Crystal; Space group; Case; Method; Remark; Result; lab value
Nb3WMo4; P4/mmm; -; DFT-HSE06; -; bulk modulus 253 GPa; -
(110) Y₂HfN₃ surface; No. 139; 9.5 Å thin film; PET-OMAD-S (machine-learned potential); -; surface energy 1.14 J/m2; -
(110) Bi₂Ti₂O₇ surface; No. 12; 5.6 Å thin film; PBEsol+DMFT; -; "largest lasting moment of a d shell in the paramagnet 0.000 μB; largest instantaneous moment of a d shell 1.221 μB"; -
Sr2Au3Zn4Al; P-4m2; neutral Au interstitial, 30-atom cell; DFT-PBEsol; doubtful: it relaxed to a cell whose proportions differ from the given one's by over 8%; density of states within about 0.4 eV of the Fermi level 0.433 states/eV per atom; -
(010) Sr₂Zn₃O₅ surface; No. 71; 4.2 Å thin film; vdW-DF3-opt1; doubtful: it includes the strain energy of another functional's geometry; surface energy 0.87 J/m2; -
(112̄0) La₂Ag₂SiSn surface; No. 156; 9.3 Å thin film; DFT-HSE06; -; work function 3.37 eV; -
PbHfO3; R-3; (11-20) surface, 8.5 Å film; rev-vdW-DF2; -; electron affinity 2.92 eV; -
YInO₃; No. 185; substitutional Sb on the In site (SbIn), substituted fraction x = 1/6; optB88-vdW; -; "calculated widest gap near the Fermi level 1.248 eV; calculated gap between filled and empty levels 1.248 eV"; undoped YInO3 (P63cm): band gap 3.8 eV (powder, diffuse reflectance edge)
Ba₃Mg₂Cu₂Sb₄; No. 164; neutral Ba monovacancy (VBa) (9-fold site), 44-atom simulation cell, with respect to the elemental phases; DFT-HSE06; doubtful: it includes the strain energy of another functional's geometry; formation energy 4.54 eV; -
double perovskite Sr₂AlNbO₆; -; substitutional As on the O site (AsO), substituted fraction x = 1/24; PBEsol+SOC; -; "net spin moment of the cell 0.999 μB; largest spin moment on one atom 0.304 μB; largest orbital moment on one atom, in size 0.165 μB"; -
B-V₂O₅; -; substitutional As on the vanadium site (As_V), substituted fraction x = 1/8; PBE0; doubtful: the cell isn't fully relaxed; "calculated widest gap near the Fermi level 3.874 eV; calculated gap between filled and empty levels 3.874 eV"; undoped V2O5 (Pmmn): optical gap 2.31 eV (powder, diffuse reflectance)
PdPtGe; P63mc; (10-10) surface, 7.1 Å film; DFT-PBEsol; -; density of states within about 0.2 eV of the Fermi level 0.556 states/eV per atom; -
(001) YZr₂N₃ surface; No. 139; 13.9 Å thin film; DFT-r2SCAN; -; "mean distance to the nearest neighbour 2.239 Å; distance between the film's outermost nuclei 11.77 Å; shortest distance between two atoms 2.145 Å"; -
WSTe; -; neutral W monovacancy (VW) (12-fold site) in a sheet, cell size N_atoms = 36; DFT-HSE06; -; ionization potential 5.19 eV; -
FeAlSi; No. 107; -; DFT-PBEsol; -; "density of states within about 0.4 eV of the Fermi level 0.400 states/eV per atom; spin polarisation near the Fermi level -14.03 %; largest spin moment on one atom 1.004 μB"; -
Ag₈Cu; No. 148; -; r2SCAN+SOC; -; density of states within about 0.2 eV of the Fermi level 0.271 states/eV per atom; -
VNbO4; C2/m; -; PBEsol+DMFT; -; "largest lasting moment of a d shell in the paramagnet 1.914 μB; largest instantaneous moment of a d shell 2.132 μB"; -
V₆Cr₅Al; No. 12; -; r2SCAN-L; -; density of states within about 0.4 eV of the Fermi level 0.939 states/eV per atom; -
Ta4CN3; P-6m2; -; DFT-PBEsol; -; formation energy -1.09 eV/atom; -
FePt3Cu2; Cmmm; (010) surface, 5.8 Å film; PET-OMat-S (machine-learned potential); -; surface energy 1.94 J/m2; -
(100) Cs₂PtF₄Cl₂ surface; No. 139; 3.5 Å thin film; DFT-r2SCAN; -; surface energy 0.19 J/m2; -
In₁₀AlGaP₁₂; No. 8; -; MVS; -; hole mass (harmonic mean over directions) 0.271 m_e; -
CsO₃Br; No. 160; substitutional S on the Br site (SBr), substituted fraction x = 1/9; DFT-HSE06; -; "lattice constant a 6.567 Å; lattice constant c 8.571 Å; mean distance from the doped site to its 3 nearest neighbours 1.472 Å; change in volume per atom 0.098 %"; -
Ba3Fe2O5Te; P4/mmm; P substituting for O (site 2 of 2), 1 in 15; DFT-r2SCAN; not the ground state; "lattice constant c 12.29 Å; mean distance from the doped site to its 2 nearest neighbours 2.262 Å; change in volume per atom 4.240 %"; -